Calculations on Sb1 Te3 Th4 (P4/mmm) with r2SCAN+rVV10 yield a ρ of 10.46 g/cm^3, an E_hull (compound itself excluded from the hull) of 16 meV atom⁻¹, a cohesive energy of the solid of 5.68 eV/atom and a DOS at EF of 0.52 per eV per atom.
With DFT-r2SCAN, we obtain for As2 Au1 (Pa-3) a rigidity modulus of 35 GPa and a Young's modulus of 94 GPa.
With r2SCAN with the gap of HSE06, with independent particles, we obtain for CdI2-type SiS2 (P-3m1) a max. principal RI (λ = 1310 nm) of 2.72.
With r2SCANh, we obtain for Hg1 P1 (R-3m) a ΔHf of 0.0 eV/atom.
Calculations on B2 Ga2 O7 Sr1 (R-3c) with DFT-r2SCAN yield a magnetization M of 0.0 μB/atom.
With HSEsol, we obtain for Ga1 Ge2 Li1 Te6 (Cc) a mean atomic volume of 33 Å³/atom.
With DFT-r2SCAN, we obtain for NaCl-type indium monophosphide a mean atomic volume of 21 Å³/atom. In experiments on InP (F-43m), the volume is 25.27 Å³/atom (diffraction).
With DFT-r2SCAN, we obtain for S1 V3 (I-42m) a line resistivity at 8 nm linewidth and 300 K (square cross-section, r2SCAN with any spin-orbit coupling correction) of 140.1 μΩ cm, a r2SCAN Drude scattering time τ of electrons at 300 K, including any SOC correction of 6.9 fs, a Ziman resistivity ρe-ph at T = 77 K (r²SCAN plus SOC correction, if any) of 19.51 μΩ cm, a plasma frequency (r2SCAN, with any SOC correction) of 1.95 eV, a temperature coefficient of the phonon-limited resistivity at 300 K of 0.392 % per K and a ρ_max/ρ_min over directions (r2SCAN, SOC-corrected where applicable) of 1.91.
With DFT-r2SCAN, we obtain for Ag2 Fe1 I4 (I-42m) a compression modulus of 14 GPa.
Calculations on the (011) surface of Zr2FeNi6 (C2/m) with DFT-r2SCAN yield a work function Φ of 4.1 eV.
Calculations on Ba6IrO2 (C2/c) with Meep, on r2SCAN yield a wire-grid polarisation extinction ratio for 365 nm light of 9.0 dB and a WGP transmission T (λ = 365 nm) of 58 %.
Calculations on F8 Na2 Zn3 (C2/m) with DFT-HSE06 yield a computed band gap Eg of 6.7 eV.
Calculations on LaRh3P (P4mm) (spin-orbit: if heavy) with DFT-r2SCAN yield an ωln of 13.6 meV, a clean-limit London penetration depth (r2SCAN, with any spin-orbit correction) of 63 nm, a clean-limit coherence length (r2SCAN, with any SOC correction) of 1023 nm and a λ⟨ω²⟩ (r2SCAN, with any SOC correction) of 148 meV².
Calculations on C3 Te2 Y6 (C2/m) (wavelength: 1550, thickness: 10) with r2SCAN, from the optical spectrum yield a ħω_p (Drude) of 2.02 eV.
Calculations on S3 Sb4 Te3 (R3m) with AMSET without the carriers' screening of phonons (r2SCAN's bands fitted to HSE06's, with spin-orbit coupling) yield a relative contribution of polar optical phonons to hole scattering in the pure crystal at 600 K of 91 %, a best-to-worst-axis S²σ ratio at 600 K from AMSET, at the hole concentration that maximises the best-axis S²σ of 15.1, a p-type PF_max (AMSET, best axis, 600 K) of 9.8 μW/(cm K²), an AMSET electrical conductivity at 600 K for a hole concentration of 10¹⁹ cm⁻³ of 41 S/cm and an AMSET carrier mobility at a p-type doping level of 10¹⁹ cm⁻³ and T = 600 K of 20 cm²/Vs.
With r2SCAN+U, we obtain for the (130) surface of Na3Cu2FeO6 (C2/m) a surface energy of 1.0 J/m².
With DFT-HSE06, we obtain for Hf1 Na2 O6 W1 (R-3) a computed Eg^dir of 3.91 eV and a computed band gap with SOC of 3.78 eV.
Calculations on Cd3 In2 S6 (R3) with r2SCAN+rVV10 yield a ρ of 4.46 g/cm^3, an E_hull (compound itself excluded from the hull) of 60 meV atom⁻¹ and a cohesive energy of the solid of 3.27 eV/atom.
With r2SCAN+U, we obtain for Cu1 Fe2 O12 P3 (P-1) a computed band gap Eg of 0.4 eV.
With DFT-r2SCAN, we obtain for YbCd (Pm-3m) a magnetization M of 0.0 μB/atom.
Calculations on a Si3 Zr5(110) slab (I4/mcm) with DFT-r2SCAN yield a surface energy of 1.8 J/m².
Calculations on O12 Tl6 W1 (R-3) with DFT-HSE06 yield a computed band gap Eg of 1.4 eV.
With phonons alone in PBEsol, with the spins held in order, at 300 K, we obtain for Mn2FeSn3 (Cmmm) (remark: relaxed again to a volume 8% smaller than its try's) an electron MFP for e-ph scattering ℓe-ph(300 K) of 7.2 nm and a phonon contribution to the electrical resistivity at 300 K of 37.01 μΩ cm.
Calculations on Ba3Ir2O9 (R-3c) (temperature: 100, grain: 150) with Boltzmann equation in r2SCAN (remark: without scattering by spins) yield an isotropic average of the lattice thermal conductivity tensor at 100 K (Boltzmann transport, r2SCAN meta-GGA) of 6.21 W m-1 K-1, a minimum principal component of κph(100 K) from the BTE at the r²SCAN level of 5.74 W m-1 K-1, a r2SCAN Boltzmann-transport lattice thermal conductivity anisotropy (highest/lowest direction) at 100 K of 1.12 and an average lattice thermal conductivity at 100 K for a grain size of 150 nm (BTE, r2SCAN) of 3.99 W m-1 K-1.